{"formula": "hexagonal Cl3 Ti1", "sg": "P6_3/mcm, No. 193", "xc": "DFT-PBE", "volume per atom [Å3/atom]": 31.3, "experiment": "Cl3 Ti1 (R-3): volume 24.04 Å³/atom (diffraction)"}
{"formula": "cubic Cl1 I1 V1", "sg": "P2_13, No. 198", "xc": "r²SCAN+U+rVV10", "formation enthalpy [eV/atom]": -1.02}
{"formula": "monoclinic Mn3 O6 Tl1", "sg": "C2/m, No. 12", "xc": "r²SCAN+U", "mass per unit volume [g/cm³]": 5.62}
{"formula": "rhombohedral Cu1 Mn4 S8", "sg": "R-3, No. 148", "xc": "DFT-r2SCAN", "largest local moment [μB]": 4.39, "saturation magnetization [T]": 0.44, "magnitude of the spin polarisation P at the Fermi energy [%]": 100, "energy by which FM order is favored over the best competing order [meV per magnetic atom]": -38}
{"formula": "orthorhombic Au1 Cd2 I7", "sg": "I2_12_12_1, No. 24", "xc": "DFT-PBE", "formation enthalpy [eV/atom]": -0.37}
{"formula": "tetragonal Au1 Rh1 Sb2 Sc2", "sg": "I-42d, No. 122", "xc": "DFT-PBE", "volume per atom [Å3/atom]": 22.0}
{"formula": "rhombohedral Ag1 Cs2 H1", "sg": "R-3m, No. 166", "xc": "DFT-HSE06", "calculated smallest valence-to-conduction band separation at the same k-point [eV]": 1.51}
{"formula": "rhombohedral Cu2 Ge1 Se3", "sg": "R3, No. 146", "xc": "DFT-r2SCAN", "total magnetic moment per atom [μB per atom]": 0.00}
{"formula": "triclinic Cl1 Pd1 Se1", "sg": "P-1, No. 2", "xc": "DFT-HSE06", "calculated smallest valence-to-conduction band separation at the same k-point [eV]": 1.88}
{"formula": "monoclinic P4 Si2 Sr1 Yb1", "sg": "C2, No. 5", "xc": "r²SCAN+rVV10", "volume per atom [Å3/atom]": 21.8}
{"formula": "HfNbF3", "sg": "Pmmm", "xc": "DFT-HSE06", "calculated band gap [eV]": 0.00}
{"formula": "LiInSi2Se6", "sg": "Fdd2", "xc": "DFT-HSE06", "calculated band gap [eV]": 2.78}
{"formula": "brannerite-type MnV2O6", "sg": "C2/m", "case": "gap: HSE06, wavelength: 589, thickness: 500", "xc": "r²SCAN+U with independent particles and HSE06's gap", "high-frequency dielectric constant ε∞ in the independent-particle approximation": 6.03}
{"formula": "monoclinic Lu2 Mg1 O6 Ti1", "sg": "P2_1/c, No. 14", "xc": "DFT-r2SCAN", "calculated band gap [eV]": 2.46}
{"formula": "orthorhombic Be2 F7 Sc1", "sg": "Immm, No. 71", "xc": "DFT-r2SCAN", "formation enthalpy [eV/atom]": -3.76}
{"formula": "rhombohedral Lu1 N2 Zr1", "sg": "R-3m, No. 166", "xc": "DFT-r2SCAN", "mass per unit volume [g/cm³]": 9.74, "E_coh [eV/atom]": 6.92, "DOS at the Fermi level [per eV per atom]": 0.24}
{"formula": "trigonal Cl6 K1 Li1 Pb1", "sg": "P-31c, No. 163", "xc": "r²SCAN+rVV10", "formation enthalpy [eV/atom]": -1.50}
{"formula": "tetragonal Cs2 Ni1 O2", "sg": "I4/mmm, No. 139", "xc": "DFT-r2SCAN", "mass per unit volume [g/cm³]": 4.51, "energy relative to the most stable decomposition products [meV atom⁻¹]": -52, "E_coh [eV/atom]": 3.64}
{"formula": "monoclinic K1 Na1 Si1 Sn1", "sg": "C2/c, No. 15", "xc": "DFT-r2SCAN", "volume per atom [Å3/atom]": 33.3}
{"formula": "orthorhombic Br4 Cs1 Mn1", "sg": "C222_1, No. 20", "xc": "r²SCAN+U", "remark": "the magnetic order is undecided", "largest local moment [μB]": 4.01, "saturation magnetization [T]": 0.18, "energy by which FM order is favored over the best competing order [meV per magnetic atom]": 0.0}
{"formula": "La4Si2Bi", "sg": "Cc", "xc": "DFT-r2SCAN", "total magnetic moment per atom [μB per atom]": 0.00}
{"formula": "K2Ag2F9", "sg": "C2/m", "xc": "r²SCAN+rVV10", "remark": "the magnetic order is undecided", "total magnetic moment per atom [μB per atom]": 0.00}
{"formula": "monoclinic Li2 O3 Ti1", "sg": "C2/m, No. 12", "xc": "DD-r²SCANH", "calculated band gap [eV]": 5.58}
{"formula": "cubic In2 Li1 Ru1", "sg": "Fm-3m, No. 225", "xc": "DFT-PBE", "mass per unit volume [g/cm³]": 8.08, "energy relative to the most stable decomposition products [meV atom⁻¹]": 55, "E_coh [eV/atom]": 3.39, "DOS at the Fermi level [per eV per atom]": 0.52}